DFT results

monoclinic LiNi7Mo8O32 [No. 3]; r²SCAN; average volume per atom 12.1 Å³ per atom
rhombohedral Co18Ni14IrCu8Au2 [No. 166]; r²SCAN; average volume per atom 11.2 Å³ per atom
orthorhombic Li3Ta8Os3Ir5Sn5Ge3 [No. 25]; r²SCAN; average volume per atom 17.4 Å³ per atom
rhombohedral K2Pd3SnSe6 [No. 166]; r²SCAN; average volume per atom 26.4 Å³ per atom
orthorhombic La3Ir2Cu [No. 62]; r²SCAN; average volume per atom 24.6 Å³ per atom
hexagonal Si3N4 [No. 175]; r²SCAN; average volume per atom 12.2 Å³ per atom; vs measured: Si3N4 (P63/m): volume = 10.39 Å³/atom (150 K, diffraction)
rhombohedral Nd3Cu3Sb4 [No. 160]; r2SCAN+rVV10; average volume per atom 25.7 Å³ per atom
tetragonal LiAl2AsS2 [No. 119]; r2SCAN+rVV10; average volume per atom 20.6 Å³ per atom